Calculated properties

formula & space group & case & method & result & experiment \\
\hline
intermetallic Ta$_{2}$Co & I4/mcm, #140 & - & DFT-LDA & density of states within about 0.2 eV of the Fermi energy 0.844 states/eV per atom & - \\
HfWB$_{2}$ (hafnium tungsten boride) & Amm2, #38 & - & SCAN & density of states within about 0.2 eV of the Fermi energy 0.156 states/eV per atom & - \\
Sr$_{6}$AlInO$_{2}$ (strontium aluminum indium oxide) & Fm$\bar{3}$m, #225 & -1.5% equibiaxial strain in (001) & DFT (PBEsol) & density of states within about 0.2 eV of the Fermi energy 0.939 states/eV per atom; E$_{strained}$ − E$_{unstrained}$ 1.571 meV atom⁻¹; half-trace of the in-plane stress tensor (compression negative) -0.742 GPa & - \\
intermetallic Co$_{3}$CuAl$_{4}$ & P2/m, #10 & - & DFT (r2SCAN) & density of states within about 0.2 eV of the Fermi energy 0.498 states/eV per atom & - \\
Ag2InGa4 & C2/m & - & vdW-DF3-opt1 & density of states within about 0.2 eV of the Fermi energy 0.330 states/eV per atom & - \\
HfVSeTe3 & Pm & on the lattice of HfNbSeTe3 & hybrid DFT (HSE06) & density of states within about 0.2 eV of the Fermi energy 0.263 states/eV per atom; spin polarization ratio near the Fermi energy 36.30 %; largest local spin magnetic moment μ$_{spin}$ 1.885 μB & - \\
tetragonal SrRuO$_{3}$ & I4/mcm, #140 & +2.4% equibiaxial strain in (100) & DFT (PBEsol) & density of states within about 0.2 eV of the Fermi energy 0.512 states/eV per atom; spin polarization ratio near the Fermi energy -20.58 %; largest local spin magnetic moment μ$_{spin}$ 1.205 μB; E$_{strained}$ − E$_{unstrained}$ 11.56 meV atom⁻¹; half-trace of the in-plane stress tensor (compression negative) 6.549 GPa & unstrained SrRuO3 (Pnma): ordered moment 1.4 μB (for Ru, neutron powder diffraction) \\
A15 V$_{3}$Pt & - & -1% strain applied along the [111] axis & DFT (r2SCAN) & density of states within about 0.2 eV of the Fermi energy 1.365 states/eV per atom; E$_{strained}$ − E$_{unstrained}$ 1.007 meV atom⁻¹; σ (uniaxial, tension positive) -2.413 GPa & - \\
HfTi4N5 & I4/mmm & - & SCAN & density of states within about 0.2 eV of the Fermi energy 0.410 states/eV per atom & - \\
intermetallic MgIn$_{3}$ & Pm$\bar{3}$m, #221 & - & DFT (PBEsol) & density of states within about 0.2 eV of the Fermi energy 0.390 states/eV per atom & - \\
Zr2NbSb & P4/mmm & - & hybrid DFT (HSE06) & density of states within about 0.2 eV of the Fermi energy 0.403 states/eV per atom; average electron speed at the Fermi level 5.517 10⁵ m/s & - \\
Au$_{2}$GaGe$_{2}$ (gold gallium germanide) & Cmc2$_{1}$, #36 & - & DFT (r2SCAN) & density of states within about 0.2 eV of the Fermi energy 0.253 states/eV per atom; Voigt–Reuss–Hill shear modulus 23.63 GPa; VRH-averaged elastic modulus E 64.77 GPa; ν$_{VRH}$ 0.370; polycrystalline P-wave velocity 3.432 km s⁻¹; transverse sound velocity v$_{t}$ of the polycrystalline aggregate 1.558 km s⁻¹ & - \\
ZrCuGe & P4/nmm & - & vdW-DF2 & density of states within about 0.2 eV of the Fermi energy 0.398 states/eV per atom & - \\
intermetallic Co$_{5}$Pd & P$\bar{3}$m1, #164 & - & DFT (r2SCAN) & density of states within about 0.2 eV of the Fermi energy 0.775 states/eV per atom; spin polarization ratio near the Fermi energy -65.24 %; largest local spin magnetic moment μ$_{spin}$ 1.979 μB & - \\
Heusler ScPd$_{2}$Pb & - & - & MS1 & density of states within about 0.2 eV of the Fermi energy 0.434 states/eV per atom; average electron speed at the Fermi level 5.965 10⁵ m/s & - \\
NbGeO$_{4}$ & Cmmm, #65 & (001) in-plane biaxial strain of +2%, no out-of-plane cell relaxation & hybrid DFT (HSE06) & density of states within about 0.2 eV of the Fermi energy 0.085 states/eV per atom & - \\